[r²SCAN] B2 MgLa (space group Pm-3m), +1% uniaxial strain along [001]: ρ(300 K) = 61 uOhm cm
[r²SCAN] yttrium nickel borocarbide (space group I4/mmm), -2% equibiaxial strain in (001): volume per atom = 11 Å3/atom
[GGA-PBEsol] hcp hafnium, -1% equibiaxial strain in (0001): volume per atom = 21 Å3/atom; vs experimental value: unstrained Hf (P63/mmc): volume = 22.38 Å³/atom (diffraction)
[r²SCAN] Mo2Ta (space group P-3m1) (remark: without LO-TO splitting): highest Γ-point phonon frequency = 231 cm^-1
[GGA-PBEsol] ZrCo2Si2 (space group I4/mmm): K_0 = 200 GPa
[LDA] LiTlGe (space group F-43m): K_0 = 46 GPa
[GGA-PBE] AlBN2 (space group P3m1), -1.2% equibiaxial strain in (10-10): theoretical smallest valence-to-conduction band gap at the same k-point = 5.006 eV
[PET-OMat-S (machine-learned potential)] AlNb2C MAX phase (space group P63/mmc), -3% equibiaxial strain in (10-10): energy relative to the unstrained structure = 29.07 meV per atom, ⟨σ_∥⟩ (tension positive) = -11.03 GPa
[GW (G₀W₀@PBE)] cubic cesium cadmium bromide: theoretical bandgap energy = 1.9 eV; vs experimental value: CsCdBr3 (P63/mmc): optical gap = 4.1 eV (experimental value quoted from earlier work)
[GGA-PBEsol] AlMoWNi (space group F-43m), same cell size and shape as TiWMoAl: mean density of states in a window of roughly ±0.2 eV centred on E_F = 0.886 states/eV per atom, average electron speed at the Fermi level = 2.928 10⁵ m/s, highest spin magnetic moment among all atomic sites = 0.000 μ_B, direction-averaged Drude plasma frequency = 4.078 eV, direction-averaged resistivity scaling figure of merit (ρ_0λ) = 10.34 10⁻¹⁶ Ω m²
[GGA-PBEsol] Al2YScN4 (space group P4mm) (remark: without LO-TO splitting): highest Γ-point phonon frequency = 803 cm^-1
[r²SCAN] potassium hexachlorotungstate(IV) (space group Fm-3m): theoretical bandgap energy = 0.0 eV
[GGA-PBEsol] VCd3 (space group I4/mmm), on the lattice of VAl3: mean density of states in a window of roughly ±0.2 eV centred on E_F = 0.833 states/eV per atom, average electron speed at the Fermi level = 2.896 10⁵ m/s, spin polarisation in the vicinity of the Fermi level = 2.47 %, highest spin magnetic moment among all atomic sites = 1.840 μ_B
[r²SCAN] fcc Ir (space group Fm-3m), at 2.5 GPa: ρ(300 K) = 5 uOhm cm; vs experimental value: Ir (A1 (fcc), Fm-3m) at ambient pressure: resistivity = 4.93 μΩ cm (273 K)
[SevenNet-0 (machine-learned potential)] HfSiC2 (space group P3m1): Voigt–Reuss–Hill shear modulus = 69.45 GPa, E_VRH = 186.3 GPa, elastic stiffness c11 = 315.7 GPa, elastic stiffness c12 = 145.9 GPa, elastic stiffness c13 = 141.9 GPa, elastic stiffness c33 = 277.4 GPa
[PET-OMAD-S (machine-learned potential)] FeNbAs (space group F-43m): Poisson's ratio (Voigt–Reuss–Hill average) = 0.301, longitudinal sound velocity v_l (polycrystalline) = 5.862 km/s, isotropic aggregate V_S = 3.130 km/s, elastic Debye temperature θ_D = 421.9 K
[GGA-PBEsol] trinickel silicide (space group Pm-3m), -1.6% [110] uniaxial strain (remark: doubtful): λ_e-ph = 0.109, electronic mean free path at T = 300 K = 10.44 nm
[r²SCAN] CuIr (space group P4/mmm): mean density of states in a window of roughly ±0.2 eV centred on E_F = 1.464 states/eV per atom, average electron speed at the Fermi level = 3.573 10⁵ m/s, Voigt–Reuss–Hill shear modulus = 78.41 GPa, E_VRH = 213.1 GPa, elastic stiffness c11 = 382.9 GPa, elastic stiffness c12 = 209.3 GPa
[HSE] ZrTi2B6 (space group R-3m): theoretical bandgap energy = 0.0 eV
[MACE-MPA-0 (machine-learned potential)] SnTa3 (space group Pm-3n): volume per atom = 19 Å3/atom; vs experimental value: volume = 18.36 Å³/atom (diffraction)
[GGA-PBEsol] hR3-calcium disilicide, +1.2% [11-20] uniaxial strain: mean density of states in a window of roughly ±0.2 eV centred on E_F = 0.250 states/eV per atom, average electron speed at the Fermi level = 4.124 10⁵ m/s, direction-averaged Drude plasma frequency = 2.468 eV, direction-averaged resistivity scaling figure of merit (ρ_0λ) = 38.84 10⁻¹⁶ Ω m², energy relative to the unstrained structure = 1.046 meV per atom, tension-positive uniaxial stress = 1.297 GPa
[optB88-vdW] CsCl-type PdCa (space group Pm-3m): volume per atom = 22 Å3/atom
[GGA-PBE] Cu2WTa (space group Fm-3m): mean density of states in a window of roughly ±0.2 eV centred on E_F = 1.111 states/eV per atom, average electron speed at the Fermi level = 2.994 10⁵ m/s
[PBE0@PBE] ZnCd2S3 (space group I-4m2): theoretical bandgap energy = 3.0 eV
[GGA-PBEsol] face-centered cubic platinum: lattice parameter a = 3.912 Å, theoretical density = 21.64 g/cm3, avg. NN distance r_NN = 2.767 Å, Pt–neighbour distance averaged over the 12 closest atoms = 2.767 Å; vs experimental value: a = 3.924 Å (291 K, X-ray diffraction), density = 21.45 g/cm³ (native platinum)
[GGA-PBEsol] wurtzite mercury selenide (remark: without LO-TO splitting): highest Γ-point phonon frequency = 175 cm^-1; vs experimental value: HgSe (F-43m): highest zone-centre phonon = 132 cm⁻¹ (far-infrared reflectivity)
[GGA-PBEsol] Ni3Mg2N (space group R-3m): ab-plane ρ × λ = 15.94 10⁻¹⁶ Ω m², c-axis resistivity scaling figure of merit (ρ_0λ) = 8.630 10⁻¹⁶ Ω m², Poisson's ratio (Voigt–Reuss–Hill average) = 0.326, longitudinal sound velocity v_l (polycrystalline) = 6.138 km/s, isotropic aggregate V_S = 3.116 km/s, elastic Debye temperature θ_D = 462.2 K
[PET-MAD-S 1.6 (machine-learned potential)] PtMo2Ta (space group P42/mmc): elastic stiffness c44 = 53.14 GPa, Poisson's ratio (Voigt–Reuss–Hill average) = 0.339, longitudinal sound velocity v_l (polycrystalline) = 4.646 km/s, isotropic aggregate V_S = 2.291 km/s, elastic Debye temperature θ_D = 303.9 K
[GW (G₀W₀@PBE)] rock salt strontium sulfide, -1% [001] uniaxial strain: theoretical bandgap energy = 3.8 eV; vs experimental value: unstrained SrS (Fm-3m): band gap = 4.1 eV
[GGA-PBE] Sb3AlP4 (space group P-4m2): mean density of states in a window of roughly ±0.2 eV centred on E_F = 0.338 states/eV per atom
[PBE+D3(BJ)] zinc-blende InP (space group F-43m), -1.5% uniaxial strain along [111]: volume per atom = 25 Å3/atom; vs experimental value: unstrained InP (F-43m): volume = 25.03 Å³/atom (diffraction)
[r²SCAN] rock salt titanium carbide (space group Fm-3m): ρ(300 K) = 12 uOhm cm; vs experimental value: resistivity = 60 μΩ cm (face centered cubic, 293 K)